Within r2SCAN+rVV10, Ba₂SeICl (space group #156) is found to have a mean atomic volume of 39.1 Å³ per atom. CsCoRuP₂ (space group #119) was studied in r²SCAN, where its mean atomic volume equals 21.4 Å³ per atom. Within r2SCAN+rVV10, caesium tetraphenylborate (C₂₄H₂₀BCs) (space group #121) is found to have a mean atomic volume of 11.0 Å³ per atom. Experimentally, it has a volume of 11.29 Å³/atom (100 K, diffraction). Within r2SCAN+rVV10, Ag3ThBr8 (space group R-3m) is found to have a mean atomic volume of 29.6 Å³ per atom. Within r2SCAN+rVV10, YScSb₂ (space group #123) is found to have a mean atomic volume of 27.5 Å³ per atom. RbLiWO4 (space group Cc) was studied in r²SCAN, where its mean atomic volume equals 18.6 Å³ per atom. Tl₂ZnSiTe₄ (space group #121) was studied in r2SCAN+rVV10, where its mean atomic volume equals 30.2 Å³ per atom. Within r²SCAN, Ti₂GaGe (space group #11) is found to have a mean atomic volume of 16.1 Å³ per atom. Within r2SCAN+U, MgNiGe₂O₆ (space group #15) is found to have a mean atomic volume of 10.8 Å³ per atom. Rb₃NdTm₂Te₆ (space group #12) was studied in r2SCAN+rVV10, where its mean atomic volume equals 36.8 Å³ per atom. Hf₃Zr₃AuSb₂ (space group #189) was studied in r²SCAN, where its mean atomic volume equals 21.9 Å³ per atom. Within r²SCAN, Cs₃TlV₂O₈ (space group #164) is found to have a mean atomic volume of 18.8 Å³ per atom. Within r²SCAN, BaMg₄Sn₂ (space group #136) is found to have a mean atomic volume of 27.6 Å³ per atom. Ti₁₁Co₄Pd₉ (space group #65) was studied in r²SCAN, where its mean atomic volume equals 14.6 Å³ per atom. K2TcI2Br4 (space group C2/m) was studied in r2SCAN+rVV10, where its mean atomic volume equals 33.2 Å³ per atom. CsPTeSe₃ (space group #12) was studied in r2SCAN+rVV10, where its mean atomic volume equals 31.9 Å³ per atom. Within r²SCAN, Cu3Zn4Al (space group C2/m) is found to have a mean atomic volume of 12.9 Å³ per atom. Within r2SCAN+rVV10, RbSb₂Te₄ (space group #2) is found to have a mean atomic volume of 35.8 Å³ per atom. Ba2SnN2 (space group Cmce) was studied in r²SCAN, where its mean atomic volume equals 23.9 Å³ per atom. K₂Fe₂NpO₆ (space group #8) was studied in r2SCAN+U, where its mean atomic volume equals 15.0 Å³ per atom. Sc₆RuIn₃ (space group #11) was studied in r²SCAN, where its mean atomic volume equals 21.6 Å³ per atom. Within r²SCAN, Gd₃Ni₂Hg₂ (space group #65) is found to have a mean atomic volume of 22.1 Å³ per atom. Within r²SCAN, TiPt4Zn3 (space group Pmma) is found to have a mean atomic volume of 14.5 Å³ per atom. Within r²SCAN, CaNi2AsP (space group I4mm) is found to have a mean atomic volume of 15.2 Å³ per atom. Within r²SCAN, Ca₂ZrRuO₆ (space group #14) is found to have a mean atomic volume of 12.1 Å³ per atom. Ti₅Nb₂Au (space group #139) was studied in r²SCAN, where its mean atomic volume equals 17.0 Å³ per atom. RbTb2Ag3Te5 (space group Cmcm) was studied in r2SCAN+rVV10, where its mean atomic volume equals 30.2 Å³ per atom. Experiment gives RbTb2Ag3Te5 (Cmcm) a volume of 30.29 Å³/atom (293 K, diffraction). MoCr₂MnB₄ (space group #25) was studied in r²SCAN, where its mean atomic volume equals 8.9 Å³ per atom. Within r2SCAN+rVV10, Cs₂InI₅ (space group #107) is found to have a mean atomic volume of 49.7 Å³ per atom. Within r²SCAN, SrCd₂Ga₂ (space group #139) is found to have a mean atomic volume of 23.4 Å³ per atom. Co(H₂PO₄)₂·2H₂O (space group #14) was studied in r2SCAN+U+rVV10, where its mean atomic volume equals 8.8 Å³ per atom. Experimentally, Co(H2PO4)2·2H2O (P21/c) has a volume of 9.09 Å³/atom (diffraction). Within r2SCAN+rVV10, K₅Cr₂S₆ (space group #9) is found to have a mean atomic volume of 29.0 Å³ per atom.